Calculated properties

Formula & Symmetry & Case & Method & Remark & Result & measured \\
\hline
SnCu$_3$ & P6$_3$/mmc & Nb$_\text{Sn}$ center, 1 in 6 & r²SCAN & - & unit-cell parameter a 5.461 Å; lattice parameter c 4.318 Å; average of the 12 shortest interatomic distances from the doping site 2.693 Å; change in cell volume per atom -0.846 % & - \\
WTa$_5$ & P4/mmm & - & r²SCAN & - & D(E) averaged from about 0.2 eV below to about 0.2 eV above E$_F$ 1.069 states/eV per atom & - \\
IrIn2 & Fm-3m & neutral Ir-on-In antisite, 24-atom cell & r²SCAN-L & - & D(E) averaged from about 0.4 eV below to about 0.4 eV above E$_F$ 0.599 states/eV per atom & - \\
IrRu$_3$ (11-20) & P-6m2 & 8.1 Å film & LDA & doubtful: it includes the strain energy of another functional's geometry & surface energy per unit area 4.01 J m-2 & - \\
PdTa & P4/nmm & Li$_\text{Pd}$ center, 1 in 16 & HSE & - & substitution energy 1.64 eV & - \\
ZnHf$_2$C & P2$_1$/m & neutral V$_\text{Zn}$ center, 32-atom cell, from the pure elements & r²SCAN & - & formation energy E$_f$ 2.16 eV & - \\
MoTa$_2$Zr$_2$C$_5$ & Imm2 & Se$_\text{C}$ center (site 2 of 5), 1 in 15 & HSE & - & D(E) averaged from about 0.4 eV below to about 0.4 eV above E$_F$ 0.258 states/eV per atom & - \\
Al$_2$GaIn$_2$As$_5$ & C2 & - & optB88-vdW & - & calculated VBM–CBM gap 0.75 eV & - \\
ZrTe$_5$ & Cmcm & - & vdW-DF2 & - & calculated E$_{gap}$ (HOMO-LUMO) 0.064 eV & - \\
LiCa3SbO6 & R-3c & Sn substituting for Sb, 1 in 4 & GGA-PBEsol & - & substitution energy 1.96 eV & - \\
V$_3$SrBa$_2$O$_9$ & P-3m1 & - & r²SCAN & - & D(E) averaged from about 0.4 eV below to about 0.4 eV above E$_F$ 0.349 states/eV per atom; spin polarisation near the Fermi level 90.91 %; max. atomic spin moment m$_s$ 0.927 μB & - \\
Sc4Rh2CoPd & C2/m & - & GGA-PBEsol & - & average volume per atom 16.1 Å³ per atom & - \\
PdCu$_7$Sr$_8$ & P-6m2 & far pair & HSEsol & - & D(E) averaged from about 0.4 eV below to about 0.4 eV above E$_F$ 0.489 states/eV per atom & - \\
GaTi$_2$ (0 0 1) & Cmcm & 6.8 Å film & LDA & - & D(E) averaged from about 0.2 eV below to about 0.2 eV above E$_F$ 1.524 states/eV per atom & - \\
Al$_3$AgAs$_2$Se$_2$ & P-4m2 & P$_\text{Se}$ center, 1 in 8 & HSE & doubtful: a missing or small moment may come from starting with too little spin, or none & calculated widest band gap in the vicinity of the Fermi level 1.548 eV; total spin magnetic moment of the cell 0.000 μB; max. atomic spin moment m$_s$ 0.000 μB & - \\
double perovskite ReCdBa$_2$O$_6$ & - & - & r²SCAN & - & unit-cell parameter a 8.339 Å & a = 8.325 Å (300 K, powder X-ray diffraction) \\
Cd$_6$S$_4$TeSe & C2 & - & HSE & doubtful: it includes the strain energy of another functional's geometry & E$_{mix}$ (ref. Cd$_3$S$_2$Se and Cd$_3$S$_2$Te, both C2/c) 2.255 meV atom⁻¹ & - \\
MnRb$_2$F$_5$ & P4/mmm & Mg$_\text{Mn}$ center, 1 in 4 & rMS-RPBEl & doubtful: the moment doesn't fit the electron count, so bands are partly filled on this k-mesh & calculated widest band gap in the vicinity of the Fermi level 1.421 eV; calculated E$_{gap}$ (HOMO-LUMO) 0.000 eV & - \\
CrMoW & - & (100)-cut slab, about 9 Å thick (on the ordered crystal's own axes), with Mn for the outermost Cr & r²SCAN & doubtful & vacuum work function 3.95 eV & - \\
MgSr$_2$Ba$_6$ & Cm & - & GGA-PBEsol & - & D(E) averaged from about 0.4 eV below to about 0.4 eV above E$_F$ 1.369 states/eV per atom; E$_{mix}$ (ref. Ba$_8$Mg and Sr$_8$Mg, both I4/mmm) 1.075 meV atom⁻¹ & - \\
SnCdNa$_2$Se$_4$ & I-42m & - & PET-OMAD-S (machine-learned potential) & - & average volume per atom 24.5 Å³ per atom & - \\
CuAg$_5$ & - & (010)-cut slab, about 8 Å thick ({11-20} on the underlying hexagonal axes), with Cd for the outermost Ag & GGA-PBEsol & - & average nearest-neighbor distance ⟨d$_{NN}$⟩ 2.681 Å; thickness d from the bottommost to the topmost atom 7.354 Å; minimum distance d$_{min}$ from a substitution site to any atom in the rest of the slab 2.751 Å & - \\
Co$_2$Sb$_2$TeS & P2$_1$ & - & revTPSS & doubtful: the average over energy may be far from the value at the Fermi level itself, and can even change the other way & D(E) averaged from about 0.4 eV below to about 0.4 eV above E$_F$ 0.315 states/eV per atom & - \\
Nb4BSi & P4/mcc & (101) surface, 5.7 Å film & GGA-PBEsol & - & vacuum work function 3.71 eV & - \\
V2AlC MAX phase & P63/mmc & Y substituting for V, 1 in 16 & r²SCAN & - & unit-cell parameter a 2.923 Å; lattice parameter c 13.34 Å; average of the 3 shortest interatomic distances from the doping site 2.299 Å; change in cell volume per atom 4.392 % & - \\
Os$_2$PuSi$_2$ & I4/mmm & - & GGA-PBEsol & - & average volume per atom 16.4 Å³ per atom & - \\
HgCu$_2$SiS$_2$Se$_2$ (1 1 0) & Fmm2 & 8.3 Å film & r²SCAN & - & CBM depth below vacuum 5.58 eV & - \\
Cu$_3$Pt$_4$W & C2/m & neutral V$_\text{Pt}$ center, 32-atom cell, from the pure elements & GGA-PBEsol & doubtful: it relaxed to a cell whose proportions differ from the given one's by over 8% & formation energy E$_f$ 2.35 eV & - \\
Cu$_4$ScP$_2$ (11-20) & R-3m & 5.9 Å film & GGA-PBEsol & - & D(E) averaged from about 0.2 eV below to about 0.2 eV above E$_F$ 0.436 states/eV per atom & - \\
YZrBi & I4/mmm & Sn substituting for Bi, 1 in 10 & r²SCAN+rVV10 & - & D(E) averaged from about 0.4 eV below to about 0.4 eV above E$_F$ 0.925 states/eV per atom & - \\
NiPt$_3$Co$_2$ (0001) & P-3m1 & 6.4 Å film & r²SCAN & - & max. atomic spin moment m$_s$ 2.145 μB & - \\
In5P2As3 & C2 & (100) surface, 4.7 Å film & GGA-PBEsol & - & CBM depth below vacuum 4.39 eV & - \\